formula & space group & system & theory & remark & result & measured \\
\hline
ScBP$_{2}$ & Amm2 & - & PET-OMAD-S (machine-learned potential) & - & average volume per atom 15.5 Å^3/atom & - \\
NiAuF$_{4}$ & Cmmm & - & r²SCAN & - & net magnetization 0.17 Bohr magnetons per atom & - \\
Al$_{2}$GaInP$_{4}$ & R3m & under uniaxial strain of -1.5% in the [0001] direction & LDA & - & calculated direct gap E$_{g}$,dir 1.135 eV & - \\
Bi$_{2}$Ba$_{2}$LiNa & P-62m & - & PET-OMat-S (machine-learned potential) & - & G$_{H}$ 11.70 GPa; Hill-averaged Young's modulus 30.02 GPa; C$_{11}$ 30.59 GPa; C$_{12}$ 18.07 GPa; C$_{13}$ 16.10 GPa; C$_{33}$ 48.78 GPa & - \\
HfCrN2 & P4/mmm & - & PET-OMat-S (machine-learned potential) & - & C$_{44}$ 93.25 GPa; isotropic Poisson ratio (VRH) 0.255; isotropic aggregate V$_{P}$ 6.216 km s⁻¹; aggregate shear-wave velocity V$_{S}$ 3.564 km s⁻¹; Debye temperature (elastic) 536.8 K & - \\
ReSSe & R3m & - & PBEsol+SOC & - & density of states N(E) averaged over approximately E$_{F}$ ± 0.2 eV 0.691 states/eV per atom; average Fermi velocity 3.396 10⁵ m/s & - \\
Ga$_{5}$P$_{4}$As & R3m & - & GFN1-xTB (tight binding) & - & C$_{44}$ 33.51 GPa; isotropic Poisson ratio (VRH) 0.261; empirically predicted hardness H$_{V}$ 5.685 GPa; isotropic aggregate V$_{P}$ 5.403 km s⁻¹; aggregate shear-wave velocity V$_{S}$ 3.071 km s⁻¹; Debye temperature (elastic) 358.6 K & - \\
rutile HfO$_{2}$ & - & - & PBE & without LO-TO splitting & top zone-centre optical mode 774 1/cm & HfO2 (P21/c): highest zone-centre phonon 773 cm⁻¹ (Raman scattering) \\